Ga4Al3P4As3 in R3m / DFT (PBEsol) / cell volume per atom: 21 Å3/atom
IrMoRu5W in #38 / MACE-MPA-0 (machine-learned potential) / cell volume per atom: 15 Å3/atom
21H-silicon carbide, -3% biaxial strain in the (0001) plane / DFT (r2SCAN) / cell volume per atom: 10 Å3/atom; vs experiment: unstrained SiC (R3m): volume 10.33 Å³/atom (diffraction)
GeO8Zr3 in #121, +1.6% uniaxial strain along [001] / PET-OMAD-S (machine-learned potential) / cell volume per atom: 11 Å3/atom; vs experiment: unstrained GeO8Zr3 (I-42m): volume 10.91 Å³/atom (diffraction)
MnReTa4VW in #25 / DFT (r2SCAN) / cell volume per atom: 16 Å3/atom
Sr3Ag2Zn2P4 in P-3m1, -2.4% biaxial strain in the (10-10) plane / DFT (PBEsol) / cell volume per atom: 21 Å3/atom
La3RuSi in Pm-3m / hybrid DFT (HSE06) / cell volume per atom: 31 Å3/atom
BaO6SrTaY in #82 / PET-OMAD-S (machine-learned potential) / cell volume per atom: 14 Å3/atom
hexagonal molybdenum phosphide / hybrid DFT (HSE06) / cell volume per atom: 14 Å3/atom; vs experiment: volume 14.35 Å³/atom (diffraction)
full-Heusler Fe2GeTi in #225 / DFT (PBEsol) / cell volume per atom: 12 Å3/atom
Cd3HgSe4 in Amm2 / Stillinger-Weber (force field) / cell volume per atom: 28 Å3/atom
Ge2Hf2PTiZr3 in #38, Amm2 order with 33% unlike pairs / DFT (r2SCAN) / cell volume per atom: 19 Å3/atom
Ge3SeTe2 in Pmmn, -2.4% uniaxial strain along [100] / PET-OMat-S (machine-learned potential) / cell volume per atom: 26 Å3/atom
ClCuO in #33 / rVV10 / cell volume per atom: 18 Å3/atom
Ge4STe3 in #160, +1% biaxial strain in the (0001) plane / DFT (PBEsol) / cell volume per atom: 25 Å3/atom
AlAsInP in #156 / DFT (r2SCAN) / cell volume per atom: 24 Å3/atom